First-principles data

DFT (PBEsol) predicts that HfMo3Ga2C2 (P3m1) has a K0 of 196 GPa. DFT (PBEsol) gives BiPbO₂F (P2₁/m) a K0 of 54 GPa. DFT (PBEsol) predicts that W₃S₈O (Cmmm) has a K0 of 82 GPa. DFT (PBEsol) gives V₃HfSi₂C₆ (P3m1) a K0 of 200 GPa. SevenNet-l3i5+D3(BJ) (machine-learned potential) predicts that OsCs₂O₂Br₄ (C2/m) has a K0 of 13 GPa. EAM (force field) gives PtMo₂Ti (P4₂/mmc) a K0 of 210 GPa. HISS predicts that BeSiAs₂ (Pna2₁) has a K0 of 89 GPa. PET-OMAD-S (machine-learned potential) predicts that ScInN2 (P4/nmm) has a K0 of 183 GPa. DFT (PBEsol) gives CaSiF6 (Fm-3m) a K0 of 69 GPa. PET-OMat-S (machine-learned potential) predicts that AgNiHf (I4mm) has a K0 of 132 GPa. PET-OMAD-S (machine-learned potential) predicts that VS (P6̄m2) has a K0 of 174 GPa. DFT (PBEsol) predicts that AlGaInAs₃ (P3m1) has a K0 of 65 GPa. hybrid DFT (HSE06) predicts that Pb₄Ge₃Sn (P3m1) has a K0 of 39 GPa. DFT (PBEsol) gives PdIrY₂C (P4/mmm) a K0 of 134 GPa. DFT (r2SCAN) gives double perovskite MgBa₂TeO₆ a K0 of 128 GPa. DFT (PBEsol) gives Ga₂NiRhBa (I4̄m2) a K0 of 60 GPa. DFT (PBEsol) gives MgSrS₂ (P4/mmm) a K0 of 61 GPa. MACE-MPA-0 (machine-learned potential) gives AlIr₂Sr₂Si (P4mm) a K0 of 44 GPa. DFT (r2SCAN) gives M'-TaLuO₄ (P2/c) a K0 of 148 GPa. DFT (PBEsol) predicts that Hg₄As₅P₃ (P1) has a K0 of 55 GPa. SevenNet-l3i5 (machine-learned potential) predicts that TaPtRhZn (I-4m2) has a K0 of 203 GPa. SevenNet-l3i5 (machine-learned potential) predicts that HgNi₂FeN (P4/mmm) has a K0 of 202 GPa. In experiments on NbN (hexagonal epsilon-NbN, P63/mmc) at ambient pressure, the bulk modulus is 360 GPa (powder, synchrotron XRD in diamond-anvil cell). DFT (PBEsol) gives WC-type NbN (at 2.5 gigapascals) a K0 of 349 GPa. rVV10 predicts that MgPbSe₂ (R3m) has a K0 of 37 GPa.